Computed values

DFT-r2SCAN gives type-I clathrate Ba₄Au₃Si₂₀ a √⟨u²⟩ per Cartesian component for Ba at 298 K of 0.117 Å, a √⟨u²⟩ per Cartesian component for Au at 298 K of 0.082 Å and a √⟨u²⟩ per Cartesian component for Si at 298 K of 0.082 Å.
DFT-r2SCAN gives YAg(SeO₄)₂ [R3̄] (remark: has imaginary modes) a largest imaginary phonon frequency of -43 1/cm, a maximum phonon frequency of 970 1/cm and a highest longitudinal-optic mode frequency at the Brillouin zone centre of 970 1/cm.
DFT-r2SCAN predicts that Ba₂AgPtO₆ [I4/m] has an rms thermal displacement of Ag atoms parallel to c at 298 K of 0.090 Å, an rms displacement of Ag perpendicular to c at 298 K of 0.079 Å, an rms thermal displacement of Ba atoms parallel to c at 298 K of 0.102 Å, an rms displacement of Ba perpendicular to c at 298 K of 0.097 Å, an rms thermal displacement of Pt atoms parallel to c at 298 K of 0.067 Å and an rms displacement of Pt perpendicular to c at 298 K of 0.071 Å.
DFT-r2SCAN gives glaserite-type K₃Na(SeO₄)₂ a conduction-band Fröhlich electron–phonon coupling constant of 5.44, a binding energy of the electron polaron of 165 meV, an electron polaron effective mass of 2.9 m0 and an average ħω_LO of 28 meV.
r²SCAN + spin-orbit coupling predicts that mobile holes (h⁺) in BaSr₃Sn₂ [Pmc2₁] (remark: The undoped crystal's own electrons and holes change the coefficient by 10 μV/K or more up to 10¹⁹ per cm³ at 600 K and up to 10²⁰ at 900 K, and the second set's often at heavier doping and lower temperature too. Those values, of which some even have their sign reversed, hang on the gap, and on giving electrons and holes the same relaxation time. r2SCAN usually makes a gap too narrow. HSE06 gives these bands a gap of 0.55 eV) has an absolute Seebeck coefficient S(T = 300 K) at doping level N = 1e+18 cm⁻³ of 484 μV K⁻¹, an absolute Seebeck coefficient S(T = 300 K) at doping level N = 1e+19 cm⁻³ of 291 μV K⁻¹, an absolute Seebeck coefficient S(T = 300 K) at doping level N = 1e+20 cm⁻³ of 129 μV K⁻¹ and an absolute Seebeck coefficient S(T = 300 K) at doping level N = 1e+21 cm⁻³ of 27 μV K⁻¹.
DFT-r2SCAN predicts that YbAg₂Si₂ [I4/mmm] has a Fermi-level density of states g(E_F) in the presence of SOC of 0.91 per eV per atom.
r²SCAN+rVV10 and r²SCAN predicts that BiScSe₃ [P2₁/m] has a frequency ω of the strongest infrared-active mode of 195 1/cm, an integrated molar absorption coefficient of the strongest IR band of 637 km/mol, a sum of infrared (IR) band intensities of 2450 km/mol and a maximum polar-mode LO frequency ω_LO of 295 1/cm.
r²SCAN and r²SCAN+rVV10 gives Cs₂YbCl₄ [I4/mmm] a maximum polar-mode LO frequency ω_LO of 278 1/cm.
DFT-r2SCAN gives Co [P4132] a maximum phonon frequency of 328 1/cm, an arithmetic mean of the phonon frequencies of 191 1/cm, a Debye temperature θ_D from the average phonon frequency of 366 K, a largest phonon DOS gap of 0 1/cm, a vibrational zero-point energy of 35.5 meV atom⁻¹ and a c_v at 298 K of 0.391 J/g·K. When Co (hexagonal, P63/mmc) is measured, the Debye temperature is 385 K (mean value).
r²SCAN+U gives La₂CoInO₆ [P2₁/c] (T/K = 600) a lattice thermal conductivity (κ_l) along [100] of 2.4 W/m·K, a b-axis lattice thermal conductivity of 2.1 W/m·K and a κ_L,c of 2.5 W/m·K.
DFT-r2SCAN predicts that PrZnSbO [P4/nmm] has a √⟨u²⟩ per Cartesian component for Pr at 0 K of 0.034 Å, a √⟨u²⟩ per Cartesian component for Zn at 0 K of 0.052 Å, a √⟨u²⟩ per Cartesian component for Sb at 0 K of 0.041 Å and a √⟨u²⟩ per Cartesian component for O at 0 K of 0.057 Å.
DFT-r2SCAN predicts that Mg₇SiN₆ [Ibam] (T/K = 600) has a frequency at 50% cumulative lattice thermal conductivity for 100 nm grains of 101 1/cm and a frequency at 90% cumulative lattice thermal conductivity for 100 nm grains of 327 1/cm.
DFT-r2SCAN gives Mn₂IrS₄ [P4₁22] an arithmetic mean of the phonon frequencies of 229 1/cm, a Debye temperature θ_D from the average phonon frequency of 438 K, a largest phonon DOS gap of 6 1/cm, a vibrational zero-point energy of 42.5 meV atom⁻¹ and a c_v at 298 K of 0.362 J/g·K.
r²SCAN and HSE06 gives Ag₂CuZnF₆ [P2₁/c] a static dielectric constant κ of 9.
DFT-r2SCAN gives calcite-type InBO₃ a thermal expansion coefficient along the a axis at 300 K of 1.2 ×10⁻⁶ K⁻¹, a thermal expansion coefficient along the b axis at 300 K of 1.2 ×10⁻⁶ K⁻¹ and a lattice thermal expansion coefficient (1/c)(dc/dT) at 300 K of 12.3 ×10⁻⁶ K⁻¹.
DFT-r2SCAN gives B-type Dy₂O₃ a pressure shift rate of the highest-frequency vibrational mode of 4.8 cm-1/GPa, a Gruneisen parameter of the highest phonon mode of 1.20, a minimum Grüneisen coefficient of vibrational modes with wavenumbers of at least 50 cm-1 of -2.2 and a B of 158 GPa. As measured, Dy2O3 (Ia-3) has a bulk modulus of 150.6 GPa (polycrystal, sonic resonance).